First-principles data

Compound & Space group & Case & Functional & Remark & Highest zone-center phonon [cm-1] & expt. \\
\hline
AgI6LiPb2 & No. 146 & at 6 GPa & DFT (r2SCAN) & without LO-TO splitting & 292 & - \\
GeNi & No. 194 & - & hybrid DFT (HSE06) & without LO-TO splitting & 322 & - \\
AsCu3S2Se2 & No. 5 & - & DFT-PBEsol & without LO-TO splitting & 314 & - \\
Pb3SnTe5Zn & No. 160 & keeping the Pb3CdSnTe5 lattice & DFT (r2SCAN) & without LO-TO splitting & 126 & - \\
BeHg3S2Se2 & No. 42 & biaxial ε∥ = +2%, (001) plane & hybrid DFT (HSE06) & without LO-TO splitting & 515 & - \\
CuPSr & No. 194 & keeping the BaCuP lattice & optB88-vdW & without LO-TO splitting & 208 & - \\
Cu2LiPSe4 & No. 121 & - & DFT-PBEsol & without LO-TO splitting & 378 & - \\
Ag3Sr2 & No. 71 & - & DFT-PBEsol & without LO-TO splitting & 150 & - \\
MgRuPdIn & F-43m & - & AM05 & without LO-TO splitting & 283 & - \\
MgCdZnSe3 & R3m & - & PET-OMAD-S (machine-learned potential) & without LO-TO splitting & 289 & - \\
B2BaIr3 & No. 191 & - & DFT (LDA) & without LO-TO splitting & 636 & - \\
CoSn2 & I4/mcm & - & SevenNet-0 (machine-learned potential) & without LO-TO splitting & 212 & - \\
ordered Al0.5Ga0.5N & No. 166 & - & DFT-PBEsol & without LO-TO splitting & 684 & - \\
Ga3Al2P2Sb3 & R3m & +2.25% shear strain between [11-20] and [1-100] & PET-OMat-S (machine-learned potential) & without LO-TO splitting & 405 & - \\
ordered Ba0.5Sr0.5Cu2 & No. 71 & - & PET-OMat-S (machine-learned potential) & without LO-TO splitting & 170 & - \\
BiCd2InO6 & No. 146 & - & DFT (r2SCAN) & without LO-TO splitting & 622 & - \\
SeZn & No. 160 & biaxial ε∥ = -1%, (0001) plane & hybrid DFT (HSE06) & without LO-TO splitting & 239 & unstrained SeZn (zinc blende, F-43m): highest zone-centre phonon 205 cm⁻¹ (powder, 300 K, Raman scattering) \\
ordered Y2In1.5Ga0.5Se & No. 6 & uniaxially strained by +2.4% along [010], zero transverse strain & DFT-PBEsol & without LO-TO splitting & 220 & - \\
As2Nb & No. 12 & - & optPBE-vdW & without LO-TO splitting & 275 & highest zone-centre phonon 300 cm⁻¹ (monoclinic, single crystal, 10 K, polarized Raman scattering) \\
ordered In0.5Al0.5GaS3 & No. 8 & - & hybrid DFT (HSE06) & without LO-TO splitting & 402 & - \\
As2B4PSb & No. 25 & biaxial ε∥ = +1%, (100) plane & DFT-PBEsol & without LO-TO splitting & 711 & - \\
Cu4MoRh & No. 216 & - & DFT-PBEsol & without LO-TO splitting & 416 & - \\
ordered Hg0.8Zn0.2S & No. 119 & uniaxially strained by +1% along [100], zero transverse strain & DFT (r2SCAN) & without LO-TO splitting & 278 & - \\
ordered Sr0.5Ca0.5Te3 & No. 81 & - & DFT (r2SCAN) & without LO-TO splitting & 167 & - \\
BaTa2Se6 & P-31m & - & BLYP & without LO-TO splitting & 216 & - \\
TaVGa2 & Amm2 & - & rev-vdW-DF2 & without LO-TO splitting & 281 & - \\
CeGa6Ir2La & No. 38 & biaxial ε∥ = +1%, (001) plane & DFT-PBEsol & without LO-TO splitting & 258 & - \\
F4FeLi & No. 82 & - & HISS & without LO-TO splitting & 654 & - \\
Cu2S2SnTe2Zn & No. 42 & at 4 GPa & PET-OMat-S (machine-learned potential) & without LO-TO splitting & 294 & - \\
FePt2In & P4/mmm & - & PET-OMat-S (machine-learned potential) & not the ground state; without LO-TO splitting & 226 & - \\
ordered In0.8Ga0.2As0.2Sb0.8 & No. 44 & biaxially strained by +2.4% in the (001) plane, cell otherwise fixed & PET-OMat-S (machine-learned potential) & without LO-TO splitting & 183 & - \\
ordered In0.5Ga0.5AlO3 & No. 148 & uniaxial strain ∥ [0001]: +0.5% & DFT (r2SCAN) & without LO-TO splitting & 709 & - \\